Relaxed structures from a DFT study of Ir on B's site in BN (F-43m)

They can include metastable forms and reference structures, such as a clean host or a free molecule. Learned potentials proposed many of the starting structures, and made any amorphous part.

A periodic cell (B63IrN64, charge -1, net moment 3 μB), relaxed in DD-RSH-CAM:
128
Lattice="-7.2194 0 7.2194 0 7.2194 7.2194 -7.2194 7.2194 0" pbc="T T T"
N -2.706 2.706 2.705
N -4.513 4.512 2.705
N -6.321 6.32 2.715
N -8.118 8.118 2.714
B -3.61 3.609 3.61
B -5.417 5.417 3.611
B -7.219 7.219 3.611
B -9.021 9.021 3.611
B -5.408 9.03 3.62
N -4.513 2.706 4.512
N -6.316 4.513 4.512
N -2.707 4.512 4.512
N -8.123 6.315 4.515
N -4.513 6.316 4.512
N -9.925 8.122 4.512
N -6.316 8.122 4.515
N -8.122 9.925 4.512
B -5.417 3.61 5.418
B -7.219 5.413 5.415
B -3.611 5.417 5.418
B -9.025 7.219 5.415
B -5.414 7.219 5.415
B -10.828 9.021 5.418
B -7.219 9.024 5.415
B -9.021 10.827 5.418
N -6.32 2.716 6.319
N -8.123 4.515 6.315
N -4.513 4.513 6.315
N -9.924 6.315 6.315
N -6.318 6.317 6.317
N -2.716 6.319 6.319
N -11.723 8.118 6.319
N -8.121 8.121 6.317
N -4.515 8.122 6.315
N -9.925 9.925 6.315
N -6.316 9.923 6.315
N -8.119 11.722 6.319
B -7.219 3.609 7.221
B -9.025 5.413 7.22
B -5.414 5.413 7.221
B -10.829 7.219 7.22
B -7.219 7.219 7.22
B -3.61 7.219 7.221
Ir -0.001 7.218 7.216
B -9.025 9.024 7.221
B -5.414 9.024 7.22
B -10.829 10.829 7.226
B -7.22 10.828 7.22
B -12.598 9.06 7.252
B -9.06 12.598 7.251
N -8.118 2.715 8.117
N -9.926 4.513 8.121
N -6.316 4.515 8.122
N -11.723 6.32 8.117
N -8.121 6.317 8.12
N -4.515 6.315 8.122
N -9.923 8.122 8.122
N -6.317 8.121 8.12
N -2.715 8.118 8.117
N -8.123 9.923 8.122
N -4.513 9.925 8.121
N -11.697 9.96 8.123
N -9.96 11.697 8.123
N -6.32 11.723 8.117
N -13.337 8.321 8.323
N -8.32 13.337 8.322
B -9.021 3.61 9.022
B -10.828 5.417 9.022
B -7.219 5.413 9.026
B -9.025 7.219 9.026
B -5.414 7.219 9.026
B -10.819 9.03 9.032
B -7.219 9.024 9.026
B -3.61 9.021 9.022
B -12.628 10.838 9.032
B -9.03 10.819 9.032
B -5.417 10.828 9.022
B -10.838 12.627 9.032
B -12.597 7.25 9.062
B -14.406 9.06 9.062
B -7.252 12.597 9.062
B -9.06 14.406 9.062
N -8.122 4.513 9.924
N -9.926 6.315 9.924
N -6.315 6.315 9.922
N -8.123 8.123 9.922
N -4.513 8.122 9.924
N -9.927 9.926 9.927
N -6.316 9.925 9.925
N -11.731 11.731 9.927
N -11.696 8.124 9.96
N -13.533 9.961 9.961
N -8.124 11.696 9.96
N -9.962 13.533 9.96
B -9.021 5.417 10.829
B -10.829 7.225 10.83
B -7.219 7.219 10.829
B -9.03 9.03 10.821
B -5.418 9.021 10.829
B -14.432 10.828 10.83
B -10.829 10.828 10.83
B -7.226 10.829 10.83
B -12.628 12.627 10.821
B -9.03 12.627 10.839
B -10.829 14.432 10.83
N -8.118 6.32 11.721
N -9.96 8.124 11.696
N -6.321 8.118 11.722
N -11.731 9.927 11.73
N -8.124 9.96 11.696
N -13.534 11.697 11.696
N -9.927 11.73 11.73
N -11.697 13.533 11.696
B -9.061 7.252 12.599
B -10.838 9.03 12.629
B -7.253 9.061 12.599
B -12.627 10.82 12.629
B -9.03 10.838 12.629
B -14.405 12.596 12.599
B -10.82 12.627 12.629
B -12.597 14.405 12.599
N -8.322 8.323 13.336
N -13.336 13.334 13.337
N -9.961 9.961 13.533
N -11.697 11.696 13.533
B -9.061 9.061 14.405
B -10.829 10.828 14.431
B -12.597 12.596 14.405

A periodic cell (B63IrN64, charge -2, net moment 2 μB), relaxed in DD-RSH-CAM with forces of up to 0.18 eV/Å left:
128
Lattice="-7.2194 0 7.2194 0 7.2194 7.2194 -7.2194 7.2194 0" pbc="T T T"
N -2.706 2.706 2.707
N -4.513 4.512 2.708
N -6.321 6.32 2.714
N -8.118 8.117 2.714
B -3.61 3.609 3.612
B -5.421 5.421 3.609
B -7.219 7.219 3.606
B -9.018 9.017 3.609
N -4.513 2.705 4.515
N -6.317 4.514 4.512
N -2.706 4.513 4.515
N -8.123 6.315 4.514
N -4.514 6.317 4.512
N -9.924 8.12 4.512
N -6.316 8.122 4.514
N -8.121 9.923 4.512
B -5.421 3.61 5.421
B -7.221 5.413 5.414
B -3.609 5.421 5.421
B -9.025 7.217 5.414
B -5.413 7.221 5.414
B -10.829 9.017 5.421
B -7.217 9.025 5.414
B -9.017 10.828 5.421
N -6.322 2.721 6.32
N -8.124 4.516 6.316
N -4.514 4.514 6.316
N -9.922 6.314 6.316
N -6.318 6.318 6.318
N -2.72 6.322 6.32
N -11.719 8.115 6.32
N -8.121 8.12 6.318
N -4.516 8.123 6.316
N -9.925 9.924 6.316
N -6.315 9.921 6.316
N -8.116 11.717 6.32
B -7.222 3.609 7.224
B -9.026 5.412 7.222
B -5.413 5.413 7.223
B -10.83 7.216 7.224
B -7.219 7.219 7.222
B -3.609 7.222 7.224
B -9.025 9.024 7.223
B -5.412 9.025 7.222
B -10.829 10.828 7.229
B -7.216 10.828 7.224
B -12.612 9.047 7.255
B -9.046 12.61 7.255
N -8.121 2.724 8.122
N -9.924 4.514 8.125
N -6.316 4.517 8.124
N -11.716 6.318 8.121
N -8.121 6.318 8.122
N -4.517 6.316 8.124
N -9.922 8.122 8.124
N -6.318 8.12 8.122
N -2.723 8.12 8.121
N -8.123 9.921 8.124
N -4.514 9.923 8.125
N -11.699 9.958 8.123
N -9.959 11.699 8.124
N -6.318 11.713 8.122
N -13.352 8.309 8.31
N -8.307 13.346 8.311
B -9.018 3.612 9.022
B -10.827 5.42 9.022
B -7.218 5.413 9.03
B -12.619 7.248 9.037
B -9.025 7.22 9.03
B -5.413 7.218 9.03
B -14.41 9.04 9.038
B -10.824 9.028 9.032
B -7.22 9.024 9.03
B -3.612 9.017 9.022
B -12.629 10.833 9.032
B -9.029 10.824 9.032
B -5.42 10.825 9.023
B -10.834 12.629 9.032
B -7.248 12.616 9.038
B -9.039 14.409 9.038
N -8.122 4.514 9.928
N -9.924 6.317 9.928
N -6.316 6.315 9.925
N -8.123 8.123 9.925
N -4.514 8.121 9.928
N -9.928 9.927 9.925
N -6.317 9.923 9.928
N -11.73 11.729 9.925
N -11.702 8.123 9.956
N -13.535 9.956 9.956
N -8.123 11.7 9.957
N -9.956 13.534 9.956
B -9.017 5.421 10.835
B -10.833 7.231 10.827
B -7.219 7.219 10.838
B -12.628 9.029 10.834
B -9.032 9.032 10.824
B -5.421 9.017 10.834
B -14.427 10.824 10.827
B -10.829 10.828 10.83
B -7.231 10.833 10.827
B -12.626 12.625 10.824
B -9.03 12.627 10.834
B -10.825 14.426 10.827
N -8.117 6.321 11.725
N -9.966 8.126 11.692
N -6.321 8.117 11.725
N -11.731 9.926 11.729
N -8.126 9.966 11.691
N -13.532 11.691 11.691
N -9.927 11.731 11.729
N -11.692 13.531 11.692
B -9.058 7.264 12.614
B -10.836 9.036 12.632
B -7.263 9.06 12.614
B -12.622 10.822 12.632
B -9.036 10.835 12.632
B -14.395 12.597 12.614
B -10.822 12.621 12.632
B -12.6 14.393 12.614
N -8.366 8.371 13.336
N -13.292 13.286 13.336
N -9.973 9.972 13.539
N -11.685 11.685 13.539
Ir -7.217 7.221 14.342
B -9.05 9.052 14.42
B -10.829 10.828 14.429
B -12.608 12.605 14.42

A periodic cell (B63IrN64, charge -3, net moment 1 μB), relaxed in DD-RSH-CAM with forces of up to 0.12 eV/Å left:
128
Lattice="-7.2194 0 7.2194 0 7.2194 7.2194 -7.2194 7.2194 0" pbc="T T T"
N -2.707 2.704 2.706
N -4.514 4.512 2.706
N -6.32 6.32 2.718
N -8.118 8.118 2.717
B -3.609 3.609 3.611
B -5.422 5.424 3.608
B -7.219 7.219 3.605
B -9.015 9.016 3.608
N -4.514 2.704 4.514
N -6.317 4.513 4.512
N -2.707 4.512 4.513
N -8.123 6.314 4.514
N -4.515 6.315 4.511
N -9.925 8.12 4.512
N -6.315 8.123 4.514
N -8.123 9.922 4.511
B -5.422 3.607 5.424
B -7.222 5.411 5.413
B -3.611 5.423 5.424
B -9.027 7.216 5.413
B -5.411 7.221 5.412
B -10.832 9.015 5.425
B -7.217 9.027 5.412
B -9.015 10.826 5.424
N -6.32 2.722 6.319
N -8.124 4.516 6.315
N -4.514 4.511 6.316
N -9.923 6.314 6.315
N -6.318 6.316 6.317
N -2.73 6.315 6.319
N -11.718 8.118 6.319
N -8.121 8.12 6.317
N -4.516 8.123 6.314
N -9.927 9.923 6.316
N -6.315 9.921 6.314
N -8.123 11.707 6.319
B -7.222 3.605 7.224
B -9.028 5.411 7.221
B -5.411 5.411 7.223
B -10.834 7.216 7.224
B -7.22 7.218 7.221
B -3.606 7.218 7.219
B -9.028 9.026 7.224
B -5.412 9.026 7.218
B -10.826 10.831 7.233
B -7.22 10.831 7.22
B -9.02 12.636 7.24
B -12.617 9.042 7.261
N -8.12 2.727 8.122
N -9.925 4.513 8.123
N -6.315 4.515 8.124
N -11.713 6.319 8.122
N -8.121 6.317 8.121
N -4.516 6.314 8.124
N -9.923 8.123 8.123
N -6.318 8.12 8.121
N -2.723 8.119 8.12
N -8.124 9.921 8.124
N -4.515 9.922 8.123
N -11.696 9.962 8.121
N -9.958 11.7 8.121
N -6.319 11.713 8.12
N -13.329 8.333 8.335
N -8.312 13.34 8.322
B -9.015 3.61 9.019
B -10.828 5.423 9.019
B -7.218 5.41 9.03
B -12.632 7.249 9.024
B -9.028 7.22 9.03
B -5.412 7.214 9.029
B -14.408 9.029 9.026
B -10.83 9.029 9.036
B -7.224 9.025 9.029
B -3.611 9.015 9.018
B -12.629 10.828 9.036
B -9.033 10.828 9.031
B -5.423 10.826 9.018
B -10.829 12.624 9.031
B -7.247 12.627 9.031
B -9.03 14.408 9.032
N -8.123 4.511 9.924
N -9.927 6.316 9.924
N -6.315 6.314 9.922
N -8.124 8.123 9.922
N -4.514 8.12 9.927
N -9.927 9.927 9.926
N -6.317 9.923 9.927
N -11.73 11.73 9.926
N -11.696 8.121 9.962
N -13.537 9.962 9.963
N -8.122 11.699 9.958
N -9.958 13.535 9.957
B -9.015 5.423 10.827
B -10.829 7.235 10.832
B -7.224 7.214 10.835
B -12.626 9.031 10.829
B -9.037 9.026 10.831
B -5.424 9.014 10.835
B -14.422 10.829 10.833
B -10.83 10.827 10.831
B -7.234 10.832 10.827
B -12.632 12.62 10.831
B -9.03 12.626 10.831
B -10.826 14.423 10.828
N -8.122 6.316 11.701
N -9.964 8.12 11.694
N -6.321 8.117 11.723
N -11.731 9.926 11.73
N -8.125 9.967 11.69
N -13.537 11.694 11.694
N -9.927 11.731 11.729
N -11.692 13.532 11.692
B -10.828 9.03 12.626
B -7.263 9.056 12.618
B -12.627 10.83 12.627
B -9.037 10.83 12.631
B -10.827 12.62 12.632
B -12.604 14.393 12.618
B -9.001 7.233 12.657
B -14.425 12.653 12.656
N -8.36 8.377 13.322
N -13.289 13.295 13.326
N -9.971 9.97 13.539
N -11.688 11.687 13.539
Ir -7.231 7.211 14.364
B -9.031 9.041 14.418
B -10.83 10.828 14.424
B -12.621 12.627 14.42

A periodic cell (B63IrN64, charge -4), relaxed in DD-RSH-CAM:
128
Lattice="-7.2194 0 7.2194 0 7.2194 7.2194 -7.2194 7.2194 0" pbc="T T T"
N -2.705 2.705 2.703
N -4.514 4.513 2.703
N -6.319 6.319 2.727
N -8.119 8.119 2.727
B -3.61 3.609 3.609
B -5.425 5.424 3.61
B -7.219 7.219 3.607
B -9.013 9.013 3.609
N -4.514 2.705 4.511
N -6.318 4.514 4.512
N -2.706 4.513 4.511
N -8.123 6.315 4.516
N -4.514 6.317 4.512
N -9.924 8.121 4.512
N -6.315 8.123 4.516
N -8.121 9.924 4.512
B -5.425 3.609 5.426
B -7.223 5.41 5.411
B -3.61 5.424 5.427
B -9.028 7.216 5.412
B -5.41 7.222 5.411
B -10.829 9.013 5.427
B -7.216 9.028 5.412
B -9.014 10.828 5.426
N -6.317 2.732 6.318
N -8.123 4.516 6.314
N -4.514 4.513 6.316
N -9.922 6.315 6.314
N -6.318 6.317 6.317
N -2.732 6.317 6.318
N -11.707 8.121 6.318
N -8.121 8.12 6.317
N -4.517 8.123 6.314
N -9.925 9.925 6.316
N -6.315 9.921 6.314
N -8.121 11.706 6.318
B -7.219 3.606 7.22
B -9.028 5.41 7.216
B -5.41 5.41 7.224
B -10.832 7.22 7.22
B -7.219 7.219 7.22
B -3.606 7.218 7.22
B -12.644 9.014 7.242
B -9.028 9.028 7.223
B -5.411 9.027 7.217
B -10.829 10.829 7.236
B -7.22 10.832 7.22
B -9.014 12.643 7.242
N -8.117 2.728 8.118
N -9.924 4.514 8.12
N -6.315 4.517 8.123
N -11.71 6.321 8.118
N -8.12 6.318 8.119
N -4.517 6.314 8.123
N -9.921 8.123 8.123
N -6.318 8.12 8.119
N -2.728 8.117 8.118
N -8.124 9.921 8.123
N -4.514 9.924 8.12
N -11.695 9.962 8.122
N -9.963 11.695 8.122
N -6.321 11.709 8.118
N -13.317 8.342 8.348
N -8.34 13.316 8.348
B -9.013 3.61 9.014
B -10.828 5.425 9.014
B -7.215 5.41 9.029
B -12.644 7.241 9.016
B -9.028 7.223 9.029
B -5.41 7.215 9.029
B -14.418 9.013 9.015
B -10.831 9.031 9.034
B -7.223 9.028 9.029
B -3.61 9.012 9.014
B -12.626 10.826 9.034
B -9.032 10.831 9.034
B -5.426 10.827 9.015
B -10.827 12.626 9.034
B -7.24 12.645 9.015
B -9.014 14.416 9.017
N -8.121 4.513 9.923
N -9.925 6.317 9.923
N -6.315 6.314 9.92
N -8.124 8.123 9.92
N -4.513 8.121 9.923
N -9.927 9.927 9.927
N -6.317 9.925 9.923
N -11.731 11.73 9.927
N -11.693 8.123 9.964
N -13.534 9.964 9.965
N -8.124 11.693 9.964
N -9.964 13.534 9.964
B -9.013 5.425 10.828
B -10.829 7.238 10.831
B -7.219 7.219 10.832
B -12.626 9.032 10.828
B -9.031 9.031 10.834
B -5.425 9.013 10.828
B -14.419 10.829 10.831
B -10.829 10.828 10.832
B -7.239 10.829 10.831
B -12.627 12.626 10.834
B -9.032 12.625 10.828
B -10.829 14.419 10.831
N -8.12 6.318 11.704
N -9.964 8.121 11.693
N -6.319 8.119 11.704
N -11.73 9.927 11.73
N -8.122 9.964 11.693
N -13.536 11.693 11.693
N -9.928 11.73 11.73
N -11.694 13.535 11.693
B -9.012 7.238 12.648
B -10.826 9.032 12.629
B -12.626 10.832 12.628
B -9.032 10.825 12.628
B -10.832 12.625 12.628
B -12.648 14.419 12.65
B -7.237 9.008 12.651
B -14.42 12.647 12.65
N -8.352 8.352 13.312
N -13.306 13.304 13.312
N -9.966 9.966 13.534
N -11.692 11.691 13.534
Ir -7.217 7.218 14.419
B -9.009 9.008 14.422
B -10.829 10.829 14.416
B -12.65 12.649 14.422

A periodic cell (B63IrN64, charge +1, atomic moments summing to 0.8 μB), relaxed in r2SCAN with forces of up to 0.24 eV/Å left:
128
Lattice="-7.2194 0 7.2194 0 7.2194 7.2194 -7.2194 7.2194 0" pbc="T T T"
Ir -7.221 7.219 0.122
B -1.808 3.616 1.807
B -3.603 5.411 1.807
N -2.707 2.706 2.7
N -4.513 4.512 2.7
N -6.326 6.324 2.689
N -8.113 8.113 2.689
B -3.617 0.001 3.616
B -5.411 1.807 3.603
B -1.807 1.806 3.604
B -7.217 3.6 3.616
B -3.61 3.609 3.606
B -0.002 3.616 3.615
B -9.031 5.405 3.629
B -5.412 5.411 3.605
B -1.808 5.41 3.604
B -7.219 7.218 3.608
B -3.602 7.216 3.615
B -5.407 9.031 3.628
N -4.511 2.708 4.504
N -6.316 4.515 4.503
N -2.708 4.51 4.504
N -8.121 6.317 4.506
N -4.516 6.315 4.503
N -9.922 8.122 4.503
N -6.317 8.12 4.506
N -8.123 9.921 4.503
B -7.221 1.847 5.373
B -3.6 1.808 5.404
B -9.026 3.619 5.415
B -5.41 3.619 5.404
B -1.809 3.599 5.405
B -10.819 5.411 5.415
B -7.217 5.416 5.412
B -3.619 5.41 5.405
B -9.022 7.22 5.412
B -5.417 7.216 5.412
B -1.845 7.22 5.375
B -7.221 9.02 5.412
B -3.62 9.026 5.415
B -5.413 10.818 5.415
B -7.218 12.59 5.373
N -6.313 2.72 6.31
N -8.121 4.515 6.313
N -4.514 4.514 6.306
N -9.924 6.317 6.313
N -6.318 6.317 6.311
N -2.719 6.312 6.311
N -11.719 8.124 6.31
N -8.121 8.12 6.311
N -4.515 8.12 6.312
N -9.924 9.923 6.305
N -6.318 9.922 6.313
N -8.125 11.717 6.311
B -5.343 1.876 7.215
B -7.214 3.62 7.214
B -3.61 3.608 7.209
B -1.877 5.34 7.216
B -9.022 5.416 7.219
B -5.416 5.415 7.214
B -10.819 7.224 7.215
B -7.219 7.218 7.216
B -3.62 7.213 7.214
B -9.023 9.021 7.214
B -5.417 9.02 7.219
B -7.224 10.816 7.215
B -3.61 10.828 7.219
N -8.116 2.713 8.114
N -9.926 4.512 8.118
N -6.315 4.515 8.119
N -11.727 6.321 8.114
N -8.121 6.317 8.117
N -4.515 6.314 8.119
N -9.923 8.122 8.119
N -6.318 8.12 8.117
N -2.712 8.115 8.114
N -8.123 9.921 8.119
N -4.513 9.924 8.118
N -11.691 9.966 8.122
N -9.968 11.689 8.122
N -6.323 11.724 8.114
N -13.308 8.353 8.29
N -8.351 13.302 8.291
B -5.406 3.629 9.029
B -7.22 5.417 9.022
B -3.631 5.404 9.029
B -9.021 7.217 9.022
B -5.417 7.219 9.022
B -10.808 9.032 9.029
B -7.218 9.02 9.022
B -3.616 9.025 9.026
B -9.033 10.807 9.03
B -5.412 10.821 9.026
B -12.561 7.245 9.074
B -14.413 9.1 9.076
B -7.246 12.555 9.077
B -9.097 14.411 9.075
N -8.123 4.513 9.923
N -9.925 6.315 9.922
N -6.317 6.316 9.924
N -8.121 8.12 9.924
N -4.514 8.121 9.923
N -9.924 9.923 9.931
N -6.316 9.924 9.923
N -11.734 11.732 9.931
N -11.694 8.129 9.96
N -13.529 9.963 9.96
N -8.129 11.691 9.961
N -9.964 13.527 9.96
B -5.415 5.413 10.822
B -7.219 7.218 10.824
B -9.024 9.024 10.822
B -10.829 10.828 10.834
N -8.121 6.316 11.726
N -9.943 8.122 11.714
N -6.317 8.121 11.726
N -11.73 9.927 11.736
N -8.122 9.943 11.714
N -13.536 11.713 11.714
N -9.928 11.729 11.736
N -11.716 13.534 11.715
B -12.594 14.436 12.595
N -8.255 8.258 13.395
N -13.402 13.398 13.394
N -9.948 9.947 13.535
N -11.71 11.709 13.535
B -9.074 9.074 14.423
B -12.584 12.582 14.423
